First-principles data

Formula, Symmetry, System, Theory, Remark, Maximum zone-center phonon frequency (no LO-TO splitting) [1/cm], experimental value
orthorhombic MgGaAl, Imma, -, HSE06, without LO-TO splitting, 377, -
orthorhombic ordered Ga0.6Al0.4As0.2Sb0.8, Imm2, [010] axis strained uniaxially by -1.5%, r2SCAN, without LO-TO splitting, 350, -
orthorhombic sulphur, Cmme, at a pressure of 1.5 GPa, HSE06+D3, without LO-TO splitting, 779, "S (orthorhombic S8, Fddd) at ambient pressure: highest zone-centre phonon 470 cm⁻¹ (powder, Raman)"
tetragonal Zn4BiTeSBr, I-4m2, -, MACE-MPA-0 (machine-learned potential), without LO-TO splitting, 243, -
monoclinic Sr2In2O2Te3, C2/m, -, SevenNet-l3i5 (machine-learned potential), without LO-TO splitting, 474, -
tetragonal AgPt, P4/nmm, -, PET-OMAD-S (machine-learned potential), without LO-TO splitting, 183, -
orthorhombic rubidium hydrogen sulfide, Cmcm, -, AM05, without LO-TO splitting, 2567, -
rhombohedral ordered Cd0.5Zn1.5GeO4, R-3m, -, PET-OMAD-S (machine-learned potential), without LO-TO splitting, 715, -
Sr2ScNbO6, Fm-3m, -, BEEF-vdW, without LO-TO splitting, 816, -
tetragonal Nb3WMo4, P4/mmm, -, r2SCAN, without LO-TO splitting, 260, -
LaZn2HgSi, I4mm, -, r2SCAN, without LO-TO splitting, 284, -
Sn2Si3Ge3, Pm, -1% uniaxial strain along [001], r2SCAN, without LO-TO splitting, 398, -